With GW (G0W0 from r²SCAN), we obtain for CaYCuSeS2 (space group Cmcm) a calculated smallest direct gap of 2.59 eV, a quasi-particle pole strength at the valence band top of 0.74, a quasiparticle residue at the bottom of the conduction band of 0.79, a calculated E_gap with SO coupling of 2.51 eV and a calculated lowest direct energy gap with spin–orbit effects of 2.57 eV. Calculations on Ba2NbO4 (space group P21/c, no. 14) with HSE yield a calculated smallest direct gap of 1.36 eV. In the lab, PbVO3Cl (Pnma) shows a band gap of 2.25 eV (powder, diffuse reflectance). Calculations on PbVO3Cl (space group Pnma) (on the r2SCAN+rVV10 structure) with evGW0 yield a calculated smallest direct gap of 4.21 eV. Calculations on calcite-type VBO3 (space group R-3c) with GW (G0W0 from r²SCAN) yield a calculated smallest direct gap of 1.47 eV and a calculated E_gap with SO coupling of 1.40 eV. With HSE, we obtain for Fe(O2)F2 (space group P-1) a calculated smallest direct gap of 2.94 eV. When AgAlO2 (Pna21) is measured, the band gap is 2.8 eV (powder). Calculations on AgAlO2 (space group Pna21, no. 33) with GW (G0W0 from r²SCAN) yield a calculated smallest direct gap of 3.47 eV, a calculated E_gap with SO coupling of 3.11 eV and a calculated lowest direct energy gap with spin–orbit effects of 3.39 eV. Calculations on Na3ZrV2S6 (space group C2/m, no. 12) with HSE yield a calculated smallest direct gap of 1.26 eV. Calculations on Ag2In2SeS3 (space group C2, no. 5) with GW (G0W0 from r²SCAN) yield a calculated smallest direct gap of 1.56 eV, a calculated E_gap with SO coupling of 1.55 eV and a calculated lowest direct energy gap with spin–orbit effects of 1.55 eV. With G0W0 from HSE06, we obtain for argyrodite-type Ag7AsS6 (based on the r2SCAN crystal structure) a calculated smallest direct gap of 1.92 eV. Calculations on MgRhF6 (space group R-3, no. 148) with GW (G0W0 from r²SCAN) yield a calculated smallest direct gap of 1.88 eV, a magnitude of the conduction-band-edge exchange splitting of 2.40 eV, a quasi-particle pole strength at the valence band top of 0.53 and a quasiparticle residue at the bottom of the conduction band of 0.51. In the lab, PdP2 (C2/c) shows a band gap of 0.65 eV. Calculations on PdP2 (space group C2/c, no. 15) with GW (G0W0 from r²SCAN) yield a calculated smallest direct gap of 1.18 eV, a calculated E_gap with SO coupling of 0.80 eV and a calculated lowest direct energy gap with spin–orbit effects of 1.17 eV. Calculations on Ag4CdGe2S7 (space group Cc, no. 9) with GW (G0W0 from r²SCAN) yield a calculated smallest direct gap of 2.19 eV, a calculated E_gap with SO coupling of 2.14 eV and a calculated lowest direct energy gap with spin–orbit effects of 2.17 eV.